Calculations on Na3LiBe2S4 [#8] with r2SCAN+D3(BJ) yield an average electronic part of the relative permittivity of 3.829 and a n∞ (orientational average) of 1.957.
Calculations on Cs5CuO2Te [#123] (at 1.5 gigapascals) with r2SCAN+D3(BJ)-ATM (remark: doubtful) yield an average electronic part of the relative permittivity of 3.642 and a n∞ (orientational average) of 1.909.
Calculations on Zn2Cd3Se2Te3 [#44] (at 2 gigapascals) with r2SCAN+D4 (remark: doubtful) yield an average electronic part of the relative permittivity of 7.263 and a n∞ (orientational average) of 2.695.
Calculations on MgAg2SiS4 [#31] with r2SCAN yield an average electronic part of the relative permittivity of 5.209 and a n∞ (orientational average) of 2.282.
Calculations on Na2Mg2PAs [#99] with PBEsol (remark: doubtful) yield an average electronic part of the relative permittivity of 7.574 and a n∞ (orientational average) of 2.752.
Calculations on RbLiI2 [#63] with r2SCAN+D3(BJ) yield an average electronic part of the relative permittivity of 2.959 and a n∞ (orientational average) of 1.720.
Calculations on rock-salt PbTe [Fm-3m] (+1.5% uniaxial strain along [110]) with N12 (remark: doubtful) yield an average electronic part of the relative permittivity of 27.30 and a n∞ (orientational average) of 5.225. As measured, unstrained PbTe (Fm-3m) has an electronic permittivity of 32.8 (low temperature) and a refractive index of 5.5 (infrared).
With r2SCAN+D3(BJ)-ATM, we obtain for RbIrS2 [#160] an average electronic part of the relative permittivity of 7.742 and a n∞ (orientational average) of 2.783.
With PBEsol, we obtain for PtSeO4 [I-4] (remark: doubtful) an average electronic part of the relative permittivity of 7.213 and a n∞ (orientational average) of 2.686.
With PBEsol, we obtain for LiSrBi [#194] (remark: doubtful) an average electronic part of the relative permittivity of 12.79 and a n∞ (orientational average) of 3.577.
Calculations on Cd2SnSiP4 [#82] (-1.2% isotropic strain within the (110) plane) with PBEsol (remark: doubtful) yield an average electronic part of the relative permittivity of 11.76 and a n∞ (orientational average) of 3.430.
With PBEsol, we obtain for LiScC [#216] (remark: doubtful) an average electronic part of the relative permittivity of 11.57 and a n∞ (orientational average) of 3.401.
With r2SCAN, we obtain for Y2C3N6 [#12] an average electronic part of the relative permittivity of 4.208 and a n∞ (orientational average) of 2.051.
Calculations on GaAl2Sb3 [#44] with PBEsol (remark: doubtful) yield an average electronic part of the relative permittivity of 14.00 and a n∞ (orientational average) of 3.741.
With r2SCAN+D4, we obtain for KAgZn3O4 [#8] (remark: doubtful) an average electronic part of the relative permittivity of 4.650 and a n∞ (orientational average) of 2.156.
With r2SCAN+D3(BJ), we obtain for InGaSb2O8 [#2] an average electronic part of the relative permittivity of 4.110 and a n∞ (orientational average) of 2.027.
With HLE16, we obtain for Ba2AlInO5 [#42] an average electronic part of the relative permittivity of 3.469 and a n∞ (orientational average) of 1.863.
Calculations on Sc4La3BiO12 [#1] (-1% isotropic strain within the (001) plane) with r2SCAN+D3(BJ)-ATM yield an average electronic part of the relative permittivity of 4.888 and a n∞ (orientational average) of 2.211.
With r2SCAN+D3(BJ)-ATM, we obtain for Ba3MoO6 [C2/m] (+1.5% biaxial strain in the (001) plane, other dimensions held) an average electronic part of the relative permittivity of 4.421 and a n∞ (orientational average) of 2.103.
Calculations on alpha-Si3N4 (+4.5% isotropic strain within the (11-20) plane) with r2SCAN+D3(BJ) yield an average electronic part of the relative permittivity of 4.142 and a n∞ (orientational average) of 2.035. Experiment gives unstrained Si3N4 (P63/m) an electronic permittivity of 4. Experiment gives unstrained Si3N4 (α, P31c) a refractive index of 2.1 (single crystal).
With r2SCAN+D3(BJ)-ATM, we obtain for HfSnO4 [#65] an average electronic part of the relative permittivity of 4.170 and a n∞ (orientational average) of 2.042.
Calculations on Zn4InGaO7 [#194] (+1.2% isotropic strain within the (0001) plane) with r2SCAN+D3(BJ) yield an average electronic part of the relative permittivity of 4.180 and a n∞ (orientational average) of 2.044.
Calculations on Al2BP2As [#119] with PBEsol (remark: doubtful) yield an average electronic part of the relative permittivity of 10.38, a lattice thermal conductivity at 300 K, averaged over x, y and z of 25.20 W/mK, a κph(300 K) perpendicular to the c axis of 29.59 W/mK, a lattice thermal conductivity (κxx + κyy + κzz)/3 at 300 K with one isotope per element of 25.34 W/mK and a n∞ (orientational average) of 3.223.
With r2SCAN, we obtain for zinc-blende ZnSe [F-43m] (at 2 GPa) an average electronic part of the relative permittivity of 6.377, a n∞ (orientational average) of 2.525 and an optical anisotropy Δn (ne − no) of 0.000. Experimentally, ZnSe (F-43m) at ambient pressure has a refractive index of 2.62 (average index). Experimentally, ZnSe (cubic, F-43m) at ambient pressure has an electronic permittivity of 5.9.